Relaxed structures from a DFT study of Ag on Ba's site in BaTiO3 (R3m)

They can include metastable forms and reference structures, such as a clean host or a free molecule. Learned potentials proposed many of the starting structures, and made any amorphous part.

A periodic cell (AgBa11O36Ti12, charge -1), relaxed in DD-RSH-CAM:
60
Lattice="-5.6797 6.5584 -4.6628 2.8399 8.198 4.6628 5.6797 6.5584 -4.6628" pbc="T T T"
O -2.833 9.778 -6.868
O 2.835 9.781 -6.865
O -1.398 12.306 -6.877
O 1.403 12.308 -6.877
O 0.004 14.74 -6.882
O 1.477 17.245 -6.866
Ti 0.003 13.111 -6.018
Ba 2.846 11.469 -4.675
O -2.816 6.524 -4.56
O 2.82 6.519 -4.555
O 4.283 9.055 -4.56
O 0.001 11.43 -4.554
O 1.471 13.962 -4.553
O 1.381 18.852 -4.567
O -1.376 9.04 -4.529
O 1.378 9.042 -4.527
O 4.223 13.958 -4.535
O 2.847 16.349 -4.529
Ti -0.002 9.836 -3.609
Ti 5.681 9.773 -3.641
Ti 2.837 14.75 -3.608
Ba -2.845 8.205 -2.355
Ba 2.847 8.194 -2.357
Ba -0.009 13.122 -2.365
Ba 5.69 13.107 -2.353
Ba 2.842 18.029 -2.35
O -1.377 5.775 -2.203
O 1.379 5.774 -2.206
O -0.002 8.161 -2.201
O -1.454 10.695 -2.207
O 1.455 10.686 -2.205
O 4.208 10.679 -2.204
O -2.836 13.078 -2.247
O 2.839 13.073 -2.21
O -1.377 15.597 -2.246
O 1.378 15.588 -2.211
O 4.306 15.59 -2.201
Ti -0.001 6.552 -1.273
Ti -2.839 11.514 -1.28
Ti 2.838 11.472 -1.272
Ti -0.032 16.372 -1.283
Ti 5.713 16.373 -1.282
Ba 2.837 4.91 -0.017
Ba 0 9.84 -0.008
Ba 5.683 9.84 -0.016
Ba 2.841 14.751 -0.016
O 1.403 2.5 0.098
O 0.002 4.865 0.119
O 1.463 7.404 0.122
O 4.21 7.414 0.103
O 2.837 9.806 0.12
O -1.374 12.296 0.101
O 1.37 12.331 0.122
O 4.313 12.325 0.121
Ti -0.049 13.143 1.023
Ti 5.731 13.139 1.023
Ti 2.841 8.193 1.055
Ba 2.838 11.477 2.309
O 1.381 9.041 2.423
Ag 2.835 8.187 4.437

A periodic cell (AgBa11O36Ti12, net moment 1 μB), relaxed in DD-RSH-CAM with forces of up to 0.13 eV/Å left:
60
Lattice="-5.6797 6.5584 -4.6628 2.8399 8.198 4.6628 5.6797 6.5584 -4.6628" pbc="T T T"
Ba 0.003 9.84 -6.987
O -2.841 9.771 -6.861
O 2.841 9.773 -6.877
O -1.409 12.314 -6.871
O 1.4 12.314 -6.87
O 0 14.758 -6.868
O 1.497 17.268 -6.844
Ti -0.005 13.116 -6.03
Ba 2.851 11.461 -4.689
O -2.81 6.528 -4.559
O 2.815 6.534 -4.563
O -4.271 9.061 -4.56
O 4.279 9.061 -4.568
O 2.849 16.416 -4.566
O 1.411 18.894 -4.57
O -1.388 9.038 -4.534
O 1.374 9.048 -4.533
O -0.007 11.428 -4.549
O 1.484 13.985 -4.544
O 4.214 13.977 -4.532
Ti 5.681 9.755 -3.655
Ti -0.002 9.835 -3.614
Ti 2.843 14.67 -3.556
Ba -2.849 8.161 -2.365
Ba 2.852 8.191 -2.37
Ba -0.004 13.111 -2.359
Ba 5.69 13.088 -2.351
O 2.837 13.123 -2.251
O -1.376 5.778 -2.207
O 1.391 5.78 -2.216
O 0.002 8.163 -2.195
O -1.471 10.712 -2.194
O 1.46 10.701 -2.215
O 4.194 10.7 -2.204
O -2.834 13.16 -2.185
O -1.413 15.583 -2.223
O 1.369 15.597 -2.219
O 4.312 15.596 -2.216
Ti 0.01 6.547 -1.279
Ti 2.834 11.468 -1.277
Ti -0.025 16.375 -1.271
Ti 5.717 16.374 -1.282
Ti -2.835 11.302 -1.12
Ba 2.833 4.895 -0.025
Ba 0.015 9.835 -0.002
Ba 5.672 9.841 0.002
Ba 2.84 14.757 -0.013
O 0.007 4.866 0.117
O 1.472 7.41 0.139
O 4.205 7.426 0.126
O 2.837 9.847 0.09
O -1.397 12.332 0.092
O 1.366 12.34 0.108
O 4.322 12.342 0.108
Ti 2.844 8.256 1.027
Ti -0.037 13.154 1.019
Ti 5.727 13.167 1.015
Ba 2.844 11.501 2.313
O 1.405 9.03 2.431
Ag 2.869 7.975 4.242
